Computed values

Formula	Symmetry	System	Method	Magnetization M [μ_B/atom]	lab value
CoFeB	Ima2, no. 46	-	GGA-PBE	0.98	-
Fe2CoCu	I4/mmm, no. 139	-	WC	1.63	-
Pd2MgNiO4	C2/m	-	r²SCAN	0.03	-
MnFe2Pt2Ni7	Pmmm	on the lattice of MnFe2Co2Ni7	GGA-PBE	1.16	-
MoVS4	P-6m2, no. 187	-	r2SCAN+rVV10	0.16	-
FeCoB2	Pmn2_1, no. 31	-	RPBE	0.27	-
rock-salt NdSe	Fm-3m	-	r²SCAN	1.81	-
MnVO3	R3c, no. 161	-	rev-vdW-DF2	0.94	-
Ti3Mo2CrN6	P3m1	on the lattice of Hf3Mo2CrN6	PW91	0.18	-
L12 PtFe3	Pm-3m, no. 221	-	WC	2.11	saturation moment per atom = 2.15 μB
Nb2TiVO8	Cm, no. 8	ε = +1.5% along [001], all other strain components zero	DFT-LDA	0.19	-
MnFeCoSn	F-43m, no. 216	-	GGA-PBE	1.02	saturation moment per atom = 1.025 μB (5 K, SQUID-VSM magnetometry)
MnTi2O4	Fd-3m	-	optB86b-vdW+U	0.43	-
Sr2Co2Zn5F18	P-1, no. 2	-	PBE+U	0.00	-
ordered Ta0.5Nb0.5Co2	F-43m, no. 216	uniaxial strain ε = -1% along [001]	GGA-PBE	0.15	-
Mn3Co2Ni	Cmmm	-	GGA-PBEsol	2.13	-